Formula  Space group  Case  Theory  Remark  Result  measured
α-tin(II) sulfide  -  -0.75% (001) biaxial strain  WC  -  calculated lowest direct bandgap 1.086 eV  unstrained SnS (orthorhombic, Pnma): smallest direct gap 1.3 eV
La2SeO5  Aem2  -  v2-sregTM  -  calculated lowest direct bandgap 3.675 eV  -
TiGeO4  P2/c  fixed SnGeO4 cell  HSE06  -  calculated lowest direct bandgap 3.859 eV  -
NaY2AgSe4  P2/m  [010] axis strained uniaxially by -2%  r²SCAN0  -  calculated lowest direct bandgap 3.700 eV; energy relative to the unstrained structure 2.947 meV per atom; σ (uniaxial, tension positive) -1.849 GPa  -
chalcopyrite magnesium silicon arsenide  I-42d  -1% (110) biaxial strain  sX-LDA  -  calculated lowest direct bandgap 1.474 eV  unstrained MgSiAs2 (I-42d): optical gap 1.83 eV (at an unstated temperature)
Si3GeSn2  I-4m2  +3% (001) biaxial strain  TASK  -  calculated lowest direct bandgap 0.381 eV  -
Sr3BPO3  P63/mmc  -  HSE06  -  calculated lowest direct bandgap 3.177 eV  -
Li3TeH  Pm-3m  -  WC  -  calculated lowest direct bandgap 3.703 eV  -
ordered Mg0.2Zn0.8S0.8Se0.2  R3m  fixed CdZn4S4Se cell  r2SCAN  -  calculated lowest direct bandgap 2.249 eV  -
Al3AsSb2  Imm2  -  MGGAC  -  calculated lowest direct bandgap 1.897 eV  -
BaSr2Ga4O9  R32  -  r2SCAN  doubtful  calculated lowest direct bandgap 2.969 eV  -
BiScSeTe2  R-3m  -  HSE06  -  calculated lowest direct bandgap 1.156 eV  -